Task: estimate the HSE06 result for Mo2Pb3Sb (Fmm2, #42) (using the Mo2Sn3Sb cell parameters).
Answer: computed band gap 0.00 eV

As measured, CdSe (P63mc) has a volume of 28.05 Å³/atom (diffraction).
Q: What does PET-OMAD-S (machine-learned potential) give for wurtzite CdSe?
A: The V/N is 28.2 Å^3/atom.

In experiments on TiFe2Ga (Fm-3m), the volume is 12.54 Å³/atom (diffraction).
Q: What does GGA-PBEsol give for TiFe2Ga (Fm-3m, #225)?
A: The V/N is 11.9 Å^3/atom.

Task: estimate the LDA result for Ti3Mn (Immm, #71).
Answer: average DOS within approximately ±0.2 eV of the Fermi level 0.978 states/eV per atom and average Fermi velocity 2.786 10⁵ m/s

Q: What does vdW-DF3-opt1 give for InTaSe4 (P2/c, #13)?
A: The V/N is 24.4 Å^3/atom.

Q: What does HSE06 give for Zr2MoC (P-6m2)?
A: The V/N is 16.6 Å^3/atom.

Task: estimate the GGA-PBEsol result for Ba2CuZn (R3m, #160).
Answer: lowest optical-branch frequency at the BZ center (negative for an imaginary mode) 45.00 1/cm

Task: estimate the MACE-MPA-0 (machine-learned potential) result for YRh2NiB (P4/mmm, #123).
Answer: V/N 14.3 Å^3/atom